Simulation summary

crystal, space group, system, method, remark, result, experiment
Fe-Pt-Pd compound Fe5Pt4Pd, "Pmmm, no. 47", pressure: 8 GPa, DFT (PBEsol), -, maximum distance from Fe to its first-shell neighbors 2.663 angstrom; volume change -3.178 %, -
Mg3Zn3Se5Te, "P3m1, no. 156", -, DFT (r2SCAN), -, E_f -1.09 eV per atom, -
Ca2ScSbO6, "P4/mmm, no. 123", -, DFT (r2SCAN), -, E_f -2.81 eV per atom, -
potassium rhenium fluoride KReF6, "Fm-3m, no. 225", -, DFT (r2SCAN), -, atomic volume 23.1 Å^3/atom, -
C6H16O14, "P-1, no. 2", -, r2SCAN+D3(BJ), -, atomic volume 7.2 Å^3/atom, "volume 7.50 Å³/atom (295 K, diffraction)"
Os-Fe-Ga-Sn compound Os2Fe4GaSn, "Amm2, no. 38", biaxially strained by -2.4% in the (010) plane, MACE-MPA-0 (machine-learned potential), -, atomic volume 13.4 Å^3/atom, -
indium gallium zinc oxide InGaZnO4, "R3m, no. 160", -, AM05, -, atomic volume 11.7 Å^3/atom, -
YbMn2Pb2, I4/mmm, -, DFT (PBEsol), not the ground state; 4f moments left out, total magnetic moment per atom 1.03 μB/atom, -
SrCuSn, P63/mmc, -, DFT (PBEsol), -, C33 43.69 GPa; C44 25.31 GPa; Poisson's ratio from the Hill-averaged bulk and shear moduli 0.318; vL (polycrystal) 3.591 km/s; shear sound speed (polycrystalline) 1.855 km/s; θD from elastic constants 207.9 K, -
Mn-Pt-Cu-Ag compound Mn4Pt2CuAg, "C222, no. 21", -, PBEsol+DMFT, -, largest long-lived d-shell local moment in the paramagnetic state 3.842 μ_B; largest unscreened (instantaneous) d-shell local moment 3.946 μ_B, -
Ni-Sn compound Ni5Sn, "Cmmm, no. 65", -, DFT (r2SCAN), -, density of electronic states g(E) within roughly 0.2 eV on either side of the Fermi level 1.364 states/eV per atom, -
iron gallium germanide Fe6GaGe, "P4/mmm, no. 123", biaxially strained by -1.5% in the (001) plane, SevenNet-0 (machine-learned potential), -, energy relative to the unstrained structure 2.756 meV/atom; ⟨σ∥⟩ (tension positive) -2.478 GPa, -
O, "P42/mnm, no. 136", pressure: 2 GPa, LDA+SOC, -, largest local magnetic moment (spin contribution) 0.801 μ_B; max. abs. orbital moment on a single atom 0.001 μ_B, -
L12 Pt3Sn, -, +5.4% [110]/[001] shear strain, mBEEF, -, calculated energy band gap 0.00 eV, -
barium silicide BaSi2, "P4332, no. 212", -, PET-OMAD-S (machine-learned potential), -, wavenumber of the lowest-lying optical phonon at the Brillouin zone centre (negative if imaginary) 58.36 cm^-1, -
Rh-In-Al compound Rh4InAl3, "P4/mmm, no. 123", biaxially strained by -3% in the (001) plane, PBEsol+DMFT, -, largest long-lived d-shell local moment in the paramagnetic state 0.035 μ_B; largest unscreened (instantaneous) d-shell local moment 1.118 μ_B; quasiparticle mass enhancement 1.073, -
chalcopyrite AgGaTe2, -, -, MACE-MPA-0+D3(BJ) (machine-learned potential), -, atomic volume 30.2 Å^3/atom, volume 29.51 Å³/atom (diffraction)
ZnSiSe, "P3m1, no. 156", -, DFT (r2SCAN), -, density of electronic states g(E) within roughly 0.2 eV on either side of the Fermi level 0.299 states/eV per atom; Fermi-surface average of vF 8.824 10⁵ m/s, -
potassium molybdenum osmium oxide KMoOsO6, "P-31m, no. 162", -, N12, -, density of electronic states g(E) within roughly 0.4 eV on either side of the Fermi level 0.478 states/eV per atom; spin polarisation near the Fermi level 5.78 %; largest local magnetic moment (spin contribution) 0.221 μ_B, -
Pd-Ni-Ag compound Pd9NiAg2, "P4/mmm, no. 123", -, EAM (force field), -, atomic volume 14.8 Å^3/atom, -
C10H4F3NO2S, "P21/c, no. 14", -, r2SCAN+D3(BJ), doubtful, mh* (harmonic average over directions) 5.069 m0, -
Ag2CdGeS4, "I-42m, no. 121", -, vdW-DF3-opt2, -, atomic volume 22.9 Å^3/atom, -
SnGe2SSe5, "Cm, no. 8", biaxially strained by +1.6% in the (001) plane, HSE06+D3, -, atomic volume 24.4 Å^3/atom, -
V-Mo-Cu compound V4Mo3Cu, "P4/mmm, no. 123", -, PET-OMat-S (machine-learned potential), -, E_f -0.02 eV per atom, -
strontium indium tin oxide SrIn2SnO6, "R-3, no. 148", "+1% equibiaxial strain in (0001), other strain components zero", hybrid DFT (HSE06), doubtful, mh* (harmonic average over directions) 1.761 m0, -
TiNb3S8, P-3m1, "-3% biaxial strain in the (0001) plane, other dimensions held", rev-vdW-DF2, -, calculated energy band gap 0.00 eV, -
Pd-Co-Sn compound Pd2CoSn4, "C2/m, no. 12", -, optPBE-vdW, -, calculated energy band gap 0.00 eV, -
bismuth nickel oxide BiNiO3, "Imma, no. 74", -, SCAN, -, total magnetic moment per atom 0.20 μB/atom, -
Nb-Ag-Zn compound NbAg3Zn2, "P4/mmm, no. 123", -, DFT (PBEsol), -, E_f 0.03 eV per atom, -
AgSnGe2Te4, "P2/m, no. 10", -, DFT (PBEsol), -, density of electronic states g(E) within roughly 0.2 eV on either side of the Fermi level 0.428 states/eV per atom, -
Ca-Au-In compound CaAuIn, "Pnma, no. 62", pressure: 4 GPa, rMS-RPBEl, -, density of electronic states g(E) within roughly 0.4 eV on either side of the Fermi level 0.410 states/eV per atom, -
CrTa2CN2, "I4/mmm, no. 139", -, hybrid DFT (HSE06), -, total magnetic moment per atom 0.49 μB/atom, -